Task: estimate the BLYP result for cubic RhLuLiSb (F-43m).
Answer: bulk modulus 88 GPa

Q: What does DFT (r2SCAN) give for Sn2Cd2Se3Te (C2/m) (at 1 GPa)?
A: The V/N is 25.9 Å3/atom.

Q: What does BEEF-vdW give for triple perovskite Nb2NiBa3O9 (-2.25% strain applied along the [11-20] axis)?
A: The maximum site-projected spin moment is 1.586 μ_B.
Measurements on unstrained Nb2NiBa3O9 (P-3m1) find an ordered moment of 1.81 μB (for Ni, 2 K, neutron powder diffraction).

Q: What does DFT (r2SCAN) give for BaVAs2O8 (C2/m) (at 5 GPa)?
A: The longest O bond length in the first coordination shell is 1.931 Å and the relative volume variation is -7.883 %.

Task: estimate the PET-OMat-S (machine-learned potential) result for trigonal Bi2Tl2Se5 (P-3m1) (remark: doubtful: it includes the strain energy of another functional's geometry).
Answer: formation energy per atom -0.30 eV/atom

Task: estimate the DFT-PBEsol result for tetragonal HfGeN2O (I4mm).
Answer: C44 16.93 GPa and Hill-averaged Poisson ratio 0.397

Task: estimate the DFT (LDA) result for AlB2-type PuB2 (P6/mmm) (+3% uniaxial strain along [0001]) (remark: not the ground state).
Answer: D(E) averaged from about 0.2 eV below to about 0.2 eV above EF 1.830 states/eV per atom, Fermi velocity averaged over the Fermi surface 1.461 10⁵ m/s, spin polarization near EF 68.39 %, maximum site-projected spin moment 3.572 μ_B, energy difference ΔE with respect to the unstrained lattice 10.34 meV/atom and σ (uniaxial, tension positive) 10.21 GPa

Task: estimate the SOGGA11 result for Ir5CoAl4 (P4/mmm).
Answer: net magnetization 0.27 Bohr magnetons per atom

Task: estimate the hybrid DFT (HSE06) result for tetragonal YOF (P4/nmm).
Answer: theoretical minimum direct band gap 6.954 eV
When YOF (R-3m) is measured, the band gap is 7.2 eV (powder).

Task: estimate the DFT (r2SCAN) result for Pt2ZnSi (P21/m).
Answer: formation energy per atom -0.64 eV/atom

Q: What does r2SCAN+rVV10 give for Pd3Ni3Ag2AuIn6 (R3)?
A: The V/N is 17.8 Å3/atom.

Q: What does EAM (force field) give for L10 AuCu (P4/mmm) (+1.6% uniaxial strain along [110]) (remark: doubtful: it relaxed to a cell whose proportions differ from the given one's by over 8%)?
A: The energy difference ΔE with respect to the unstrained lattice is 0.886 meV/atom and the σ (uniaxial, tension positive) is 1.253 GPa.